First-principles data

orthorhombic Ti2IrAl5 (C222) by PET-OMat-S (machine-learned potential) (remark: without LO-TO splitting) => highest Γ-point phonon frequency 366 cm^-1
orthorhombic N2O (Pnma) by LDA (remark: without LO-TO splitting) => highest Γ-point phonon frequency 2294 cm^-1
orthorhombic Ba5P4 (Cmce), (001)-plane biaxial strain: -1.5% by PBEsol (remark: without LO-TO splitting) => highest Γ-point phonon frequency 373 cm^-1
trigonal Ta2Nb2CN (P3m1), (0001)-plane biaxial strain: +1% by PBEsol (remark: without LO-TO splitting) => highest Γ-point phonon frequency 640 cm^-1
MoPt2-type WPt2, (001)-plane biaxial strain: +2% by EAM (force field) (remark: without LO-TO splitting) => highest Γ-point phonon frequency 139 cm^-1
B19 TiAu (Pmma), -3% biaxial strain in the (100) plane by EAM (force field) (remark: without LO-TO splitting) => highest Γ-point phonon frequency 231 cm^-1
CsCl-type RuAl, (110)-plane biaxial strain: -0.75% by PET-MAD-S 1.6 (machine-learned potential) (remark: without LO-TO splitting) => highest Γ-point phonon frequency 336 cm^-1
Cd4S3Se (I4/mmm), -2% uniaxial strain along [100] by MACE-MPA-0 (machine-learned potential) (remark: without LO-TO splitting) => highest Γ-point phonon frequency 228 cm^-1
rhombohedral Pb5Se4Te (R-3m) by PBEsol (remark: without LO-TO splitting) => highest Γ-point phonon frequency 145 cm^-1
zincblende CdTe (F-43m), (110)-plane biaxial strain: +2% by r2SCAN (remark: without LO-TO splitting) => highest Γ-point phonon frequency 131 cm^-1; vs experimental value: unstrained CdTe (F-43m): highest zone-centre phonon 141 cm⁻¹ (Raman scattering)
hexagonal Ba2Mg2P2O (P6_3/mmc) by PET-OMat-S (machine-learned potential) (remark: without LO-TO splitting) => highest Γ-point phonon frequency 512 cm^-1
trigonal SnSiGe2 (P3m1), +4.5% axial strain along [1-100] at fixed cross-section by PET-OMat-S (machine-learned potential) (remark: without LO-TO splitting) => highest Γ-point phonon frequency 361 cm^-1
tetragonal Ba2Al7Sn (P-4m2) by PET-OMat-S (machine-learned potential) (remark: without LO-TO splitting) => highest Γ-point phonon frequency 321 cm^-1
tetragonal Cu2MnSiSe4 (I-42m), constrained to the Cu2CdSiSe4 lattice by HSE06 (remark: without LO-TO splitting) => highest Γ-point phonon frequency 407 cm^-1
FeSnF6 (R-3) by PBEsol (remark: without LO-TO splitting) => highest Γ-point phonon frequency 482 cm^-1
rhombohedral In2B2P3Sb (R3m) by PBEsol (remark: without LO-TO splitting) => highest Γ-point phonon frequency 733 cm^-1